DFT results

Task: estimate the DFT-PBEsol result for MnP-type iridium monosilicide (Pnma).
Answer: ΔHf -0.7 eV atom⁻¹
Measurements on it find a formation enthalpy of -129 kJ/mol.

Task: estimate the optB88-vdW result for ordered Sc0.6Al0.4N (C2/m) (remark: doubtful: it includes the strain energy of another functional's geometry).
Answer: ΔHf -1.8 eV atom⁻¹

Q: What does MACE-MPA-0 (machine-learned potential) give for Ta3CN2 (R32)?
A: The ΔHf is -0.8 eV atom⁻¹.

Q: What does DFT-r2SCAN give for ordered Mg0.25Cd0.75Cu2 (P-4m2)?
A: The ΔHf is 0.0 eV atom⁻¹.

Task: estimate the optB88-vdW result for AlInAsSb (R3m) (remark: doubtful: it includes the strain energy of another functional's geometry).
Answer: ΔHf -0.2 eV atom⁻¹

Q: What does PBE+D3 give for Ba2OI2 (Ibam) (remark: doubtful: it includes the strain energy of another functional's geometry)?
A: The ΔHf is -2.4 eV atom⁻¹.

Q: What does DFT-PBEsol give for Nb4C5 (I4/m)?
A: The ΔHf is -0.1 eV atom⁻¹.

Task: estimate the DFT-r2SCAN result for ordered Sb2S1.5Se1.5 (P21/m) (remark: doubtful: it includes the strain energy of another functional's geometry).
Answer: ΔHf -0.3 eV atom⁻¹

Task: estimate the DFT-r2SCAN result for CoLiCs2F6 (R-3m).
Answer: ΔHf -2.8 eV atom⁻¹

Q: What does WC give for Ag3Ca3SbP2 (P-62m) (remark: doubtful: it includes the strain energy of another functional's geometry)?
A: The ΔHf is -0.8 eV atom⁻¹.

Q: What does DFT-PBE give for BiSbTe4 (C2/m) (remark: doubtful: it includes the strain energy of another functional's geometry)?
A: The ΔHf is 0.0 eV atom⁻¹.

Task: estimate the DFT-PBEsol result for Mg3CdSeS3 (Pmm2).
Answer: ΔHf -1.2 eV atom⁻¹

Task: estimate the DFT-r2SCAN result for Sr3As4 (Fdd2).
Answer: ΔHf -1.2 eV atom⁻¹

Q: What does PET-OMat-S (machine-learned potential) give for MoTiSi2 (Pmn21)?
A: The ΔHf is -0.5 eV atom⁻¹.

Q: What does WC give for CdZnS2 (P3m1)?
A: The ΔHf is -0.7 eV atom⁻¹.

Q: What does DFT-PBE give for ordered Ga1.5Al0.5O3 (R3)?
A: The ΔHf is -2.1 eV atom⁻¹.

Task: estimate the optB88-vdW result for Al3Co (Pm-3m).
Answer: ΔHf -0.2 eV atom⁻¹
In the lab, Al3Co (phase not stated) shows a formation enthalpy of -36.4 kcal/mol (298 K).

Task: estimate the MACE-MPA-0 (machine-learned potential) result for AlMoB MAB phase.
Answer: ΔHf -0.5 eV atom⁻¹
As measured, it has a formation enthalpy of -132 kJ/mol, or -0.456 eV/atom (layered orthorhombic AlMoB, ceramic, 298 K, thermal analysis and calorimetry with literature data for MoB and Al).

Q: What does r²SCAN+D3(BJ) give for AlGaIn3Sb5 (Pm) (remark: doubtful: it includes the strain energy of another functional's geometry)?
A: The ΔHf is -0.2 eV atom⁻¹.

Task: estimate the DFT-PBE result for PdZrTe4 (C2/m) (remark: doubtful: it includes the strain energy of another functional's geometry).
Answer: ΔHf -0.5 eV atom⁻¹

Task: estimate the DFT-PBE result for Be2CaGe2 (P4/nmm) (remark: doubtful: it includes the strain energy of another functional's geometry).
Answer: ΔHf -0.3 eV atom⁻¹

Q: What does DFT-PBE give for alpha-quartz silica (P3121) (remark: doubtful: it includes the strain energy of another functional's geometry)?
A: The ΔHf is -2.7 eV atom⁻¹.
Measurements on SiO2 (P3121) find a formation enthalpy of -910.94 kJ/mol (alpha, 298 K).

Q: What does PET-OMat-S (machine-learned potential) give for InBi (P4/nmm)?
A: The ΔHf is 0.0 eV atom⁻¹.

Q: What does DFT-PBEsol give for Al5LiO8 (Pmna)?
A: The ΔHf is -3.0 eV atom⁻¹.

Q: What does DFT-PBEsol give for Ti2HfN2O (I4mm)?
A: The ΔHf is -2.1 eV atom⁻¹.

Q: What does DFT (LDA) give for ordered Al1.5In0.5O3 (R3)?
A: The ΔHf is -3.1 eV atom⁻¹.

Q: What does DFT-PBEsol give for GaW4S8 (F-43m) (remark: doubtful: it includes the strain energy of another functional's geometry)?
A: The ΔHf is -0.8 eV atom⁻¹.

Q: What does DFT-r2SCAN give for In3Al5N4P4 (Cm) (remark: doubtful: it includes the strain energy of another functional's geometry)?
A: The ΔHf is -0.6 eV atom⁻¹.

Task: estimate the DFT-r2SCAN result for GaAlLu2B8 (Amm2).
Answer: ΔHf -0.4 eV atom⁻¹

Task: estimate the DFT-PBE result for Pt2Ni2GeSi3 (Pm).
Answer: ΔHf -0.5 eV atom⁻¹

Task: estimate the MACE-MPA-0 (machine-learned potential) result for PdTeSe (P213).
Answer: ΔHf -0.3 eV atom⁻¹

Q: What does PET-OMat-S (machine-learned potential) give for ordered NbAs0.25P0.75 (C2)?
A: The ΔHf is -0.9 eV atom⁻¹.